Calculated properties

| Crystal | Space group | Case | Theory | ΔH_f [eV/atom] | measured |
|---|---|---|---|---|---|
| Os2SiB2 | No. 194 | - | DFT-r2SCAN | -0.1 | - |
| Sn3PbRh2La2 | No. 38 | - | DFT-r2SCAN | -0.7 | - |
| Ni2YLiP2 | No. 164 | - | DFT-PBE | -1.0 | - |
| SiO2 | P4122 | - | DFT-r2SCAN | -3.0 | SiO2 (low quartz, P3121): formation enthalpy -910.86 kJ/mol (298.15 K, fluorine combustion calorimetry) |
| Ba2Cu3O4Br2 | P4/mmm | - | r²SCAN+rVV10 | -1.6 | - |
| Co2Hf | No. 194 | - | DFT-r2SCAN | -0.3 | Co2Hf (Fd-3m): formation enthalpy -118 kJ/mol (by direct synthesis calorimetry) |
| Hf3Ag2O7 | No. 173 | - | DFT-HSE06 | -2.6 | - |
| LiLu2SbO6 | P1 | - | DFT-HSE06 | -2.7 | - |
| ZnBa2F6 | No. 139 | - | DFT-PBE | -3.3 | - |
| H3SiAsO6 | P1 | - | r²SCAN+rVV10 | -1.6 | - |
| BaUO4 | P21/c | - | DFT-r2SCAN | -3.4 | BaUO4 (Pbcm): formation enthalpy -1993.8 kJ/mol, or -3.4441 eV/atom (298.15 K, solution calorimetry) |
| LaPO4 | P6422 | - | DFT-r2SCAN | -3.3 | LaPO4 (P21/c): formation enthalpy -1994 kJ/mol, or -3.445 eV/atom (powder, 298 K, oxide melt solution calorimetry) |
| Cd3Ni3Mg14Sm4 | No. 6 | - | DFT-r2SCAN | -0.2 | - |
| Ac2CdO2S2 | P-4m2 | - | DFT-r2SCAN | -2.7 | - |
| Th3YAs4 | No. 221 | - | DFT-r2SCAN | -1.7 | - |
| Al2Mn2La | No. 139 | - | DFT-r2SCAN | -0.3 | - |
| CuBO3 | R-3c | - | DFT-r2SCAN | -1.5 | - |
| PtIr2OsSi4 | No. 6 | without spin polarization | DFT-r2SCAN | -0.7 | - |
| ReHfP | No. 189 | - | DFT-r2SCAN | -0.9 | - |
| HgSrSiS4 | No. 82 | - | r²SCAN+rVV10 | -1.1 | - |
| WLi3O3F3 | No. 139 | - | r²SCAN+rVV10 | -2.8 | - |
| Bi2CdEu | No. 139 | - | DFT-r2SCAN | -0.6 | - |
| CoC2N2H8(C2O4) | No. 12 | - | r²SCAN+rVV10 | -0.6 | - |
| SrKP | No. 129 | - | DFT-PBE | -0.7 | - |